DFT results

We ran DFT-r2SCAN on Li₂TbO₂ (space group I4/mmm) (remark: 4f moments left out) and found that its magnetic moment is 0.0 Bohr magnetons per atom.
When GaGeSe (space group R3̄m) is calculated with r²SCAN+rVV10, the effective hole mass mh* along the direction of largest mass is 1.08 mₑ, the separation ΔE between the top valence band and the next lower band at the hole band edge is 0.13 eV, the minimum energy separation to the next conduction band for states near the CBM is 1.02 eV, the minimum VB1–VB2 splitting over states near the VBM is 0.03 eV, the heavier-carrier mean m* is 0.26 mₑ and the contrast between electron and hole directions is 7.0.
When K₂CuP (space group Cmcm) is calculated with r²SCAN+rVV10, the average volume per atom is 25 Å3/atom.
We ran DFT-r2SCAN on Ba₃SnN (space group P4/mmm) and found that its heat of formation is -0.7 eV atom⁻¹.
We ran r²SCAN+rVV10 on Cd₇In₂Te₁₀ (space group C2) and found that its m*_DOS,e is 0.11 mₑ, its lightest principal electron mass is 0.12 mₑ, its electron effective mass in the heaviest direction is 0.12 mₑ, its interband spacing to the next-higher band at the electron band edge is 1.22 eV, its hole DOS mass is 1.37 mₑ and its minimum eigenvalue of the hole effective-mass tensor is 0.43 mₑ.
We ran DFT-r2SCAN on ZrBe₂ (space group P6₃/mmc) and found that its mass density is 4.43 g/cm^3, its cohesive energy is 4.62 eV atom⁻¹ and its DOS at the Fermi level is 0.254 per eV per atom. As measured, ZrBe2 (P6/mmm) has a density of 4.429 g/cm³ (X-ray density).
When NH₄In₂I₃ (space group Cmm2) is calculated with r²SCAN+rVV10, the orientation-averaged dn/dp is 111.57 10⁻³ per GPa, the highest photoelastic stress coefficient is 126.71 per TPa, the max. AOFM for longitudinal acoustic waves is 532.8 10⁻¹⁵ s³/kg and the largest Brillouin scattering figure of merit n⁷p²/ρv is 4545.4 10⁻⁹ m² s/kg.
When La3PbC (space group Pm-3m) is calculated with DFT-r2SCAN, the average volume per atom is 29 Å3/atom.
When 1T-TiSeS is calculated with r²SCAN+rVV10, the mass density is 4.25 g/cm^3, the energy relative to the most stable decomposition products is -4 meV atom⁻¹ and the cohesive energy is 4.98 eV atom⁻¹.
We ran rev-vdW-DF2 on Sn₃F₈ (space group P2₁/c) and found that its heat of formation is -2.5 eV atom⁻¹.
We ran r²SCAN, from the optical spectrum on IrO₂ (space group P4₂/mnm) and found that its Drude plasma frequency is 3.89 eV.
We ran AMSET (r²SCAN's bands fitted to HSE06's, with spin-orbit coupling) on Be2GeO4 (space group P-1) (temperature: 300, bands: hse06, carriers: electrons, doping: 19) and found that its μe (AMSET, 300 K) is 148 cm²/(V s), its electron mobility μe at 300 K along the second-highest-mobility axis (AMSET) is 148 cm²/(V s), its relative contribution of polar optical phonons to electron scattering in the pure crystal at 300 K is 94 %, its intrinsic electron–polar-phonon scattering rate at 300 K is 22.7 per ps, its electron mobility at n = 10¹⁹ cm⁻³ and 300 K (AMSET) is 64 cm²/(V s) and its electrical conductivity at an electron concentration of 10¹⁹ cm⁻³ and 300 K (AMSET) is 103 S/cm.
We ran r²SCAN+rVV10 on Sr2AsI (space group R-3m) and found that its lowest optical phonon frequency at Γ is 62 cm-1 and its highest Γ-point phonon frequency including LO–TO splitting is 203 cm-1.
We ran G0W0@r²SCAN (with r²SCAN's spin-orbit coupling added) on monoclinic Zn₃(BO₃)₂ and found that its theoretical min. direct gap (G0W0, incl. SOC) is 6.04 eV and its theoretical energy of the minimum direct gap above Eg in G₀W₀ with SO coupling is 0.28 eV.
We ran r²SCAN+rVV10 on TlRaLaBr6 (space group P-6) and found that its average volume per atom is 32 Å3/atom.
When Li₂NiSi (space group P4/nmm) is calculated with DFT-r2SCAN, the heat of formation is -0.4 eV atom⁻¹.
We ran DFT-r2SCAN on Re (space group R3̄m) and found that its average volume per atom is 15 Å3/atom. Experimentally, Re (P63/mmc) has a volume of 14.71 Å³/atom (diffraction).
When Tl₂PbSe₂ (space group P3̄m1) is calculated with r²SCAN+rVV10, the theoretical difference between the minimum direct gap and the fundamental band gap of the freestanding monolayer is 0.35 eV, the monolayer ionization potential is 4.13 eV, the vacuum level difference across the freestanding monolayer is 0.00 eV, the theoretical bulk-to-monolayer band-gap widening is 1.05 eV and the net magnetic moment per unit area of a freestanding monolayer is 0 μB per nm².
We ran r²SCAN+rVV10 on PdAsP (space group C2) and found that its average volume per atom is 18 Å3/atom.
When SrTa₂N₄ (space group Cmcm) is calculated with r²SCAN, averaged at 300 K, the average hole effective mass is 0.98 mₑ.
We ran r²SCAN+rVV10 on TiNbIn (space group I4mm) and found that its heat of formation is -0.1 eV atom⁻¹.
When phenakite (Be₂SiO₄) is calculated with DFT-HSE06, the theoretical bandgap is 7.9 eV. In the lab, it shows a band gap of 8.5 eV (single crystal, 300 K, estimate from VUV reflection and luminescence excitation spectra).
We ran an independent-particle absorption spectrum (r²SCAN, shifted to HSE06's gap) on InSnF3 (space group P21/c) and found that its Δn(589 nm) is 0.412, its real part of the complex refractive index at 589 nm is 2.18 and its theoretical absorption onset relative to the band gap is 0.27 eV.
We ran DFT-r2SCAN on alpha-CaAlF5 (space group C2/c) and found that its optical permittivity ε_opt is 1.96, its lowest optical phonon frequency at Γ is 47 cm-1 and its highest Γ-point phonon frequency including LO–TO splitting is 800 cm-1.